{"compound": "Mn3Be", "space_group": "Pm-3n", "method": "r²SCAN", "volume per atom [Å^3/atom]": 12.0}
{"compound": "Ba3Sc2V2P2O5", "space_group": "I4/mmm", "method": "r²SCAN", "volume per atom [Å^3/atom]": 17.5}
{"compound": "tungsten dinitride (WN2)", "space_group": "Fd-3m", "experimental value": "WN2 (R-3m): volume 13.18 Å³/atom (diffraction)", "method": "r²SCAN", "volume per atom [Å^3/atom]": 25.6}
{"compound": "palladium diantimonide (PdSb2)", "space_group": "Pnnm", "experimental value": "PdSb2 (Pa-3): volume 22.51 Å³/atom (diffraction)", "method": "r2SCAN+rVV10", "volume per atom [Å^3/atom]": 23.6}
{"compound": "Fe3Co2Rh", "space_group": "P4/mmm", "method": "r2SCAN+rVV10", "volume per atom [Å^3/atom]": 12.0}
{"compound": "Y2Rh5AlB2", "space_group": "P4/mbm", "method": "r²SCAN", "volume per atom [Å^3/atom]": 14.1}
{"compound": "W4Tc", "space_group": "P42/mmc", "method": "r²SCAN", "volume per atom [Å^3/atom]": 15.7}
{"compound": "PtSnS3", "space_group": "R3m", "method": "rev-vdW-DF2", "volume per atom [Å^3/atom]": 20.8}
{"compound": "ZnSn2Sb2", "space_group": "P63/mmc", "method": "r2SCAN+rVV10", "volume per atom [Å^3/atom]": 29.2}
{"compound": "VNiSb", "space_group": "F-43m", "method": "r2SCAN+rVV10", "volume per atom [Å^3/atom]": 16.6}
{"compound": "Mg2CrWO6", "space_group": "P1", "method": "r2SCAN+U", "volume per atom [Å^3/atom]": 10.3}
{"compound": "SbBSeS3", "space_group": "P-1", "method": "r2SCAN+rVV10", "volume per atom [Å^3/atom]": 24.4}
{"compound": "LiMgCo3Sn3", "space_group": "P-3m1", "method": "r²SCAN", "volume per atom [Å^3/atom]": 17.5}
{"compound": "HoMnPS", "space_group": "P63mc", "method": "r2SCAN+rVV10", "volume per atom [Å^3/atom]": 21.6}
{"compound": "Lu2FeCoC2", "space_group": "P42/mcm", "method": "GGA-PBEsol", "volume per atom [Å^3/atom]": 13.8}
{"compound": "cobalt monoxide (CoO)", "space_group": "P42/mnm", "experimental value": "CoO (Fm-3m): volume 9.68 Å³/atom (diffraction)", "method": "r2SCAN+U", "volume per atom [Å^3/atom]": 12.5}
{"compound": "Na2W4O13", "space_group": "P-1", "method": "r²SCAN", "volume per atom [Å^3/atom]": 14.2}
{"compound": "La4CuP4O", "space_group": "P2/m", "method": "r2SCAN+rVV10", "volume per atom [Å^3/atom]": 23.3}
{"compound": "RhTaMoO7", "space_group": "P21/c", "method": "r2SCAN+rVV10", "volume per atom [Å^3/atom]": 11.3}
{"compound": "LiNb2O5", "space_group": "Cmcm", "method": "r²SCAN", "volume per atom [Å^3/atom]": 12.5}
{"compound": "CuInAlTe4", "space_group": "P-3m1", "method": "r2SCAN+rVV10", "volume per atom [Å^3/atom]": 29.9}
{"compound": "NaCr3O8", "space_group": "C2/m", "method": "r2SCAN+U", "volume per atom [Å^3/atom]": 13.1}
{"compound": "GaSi3", "space_group": "P-1", "method": "r²SCAN", "volume per atom [Å^3/atom]": 20.2}
{"compound": "ThZr5Ni2", "space_group": "Amm2", "method": "GGA-PBEsol", "volume per atom [Å^3/atom]": 20.2}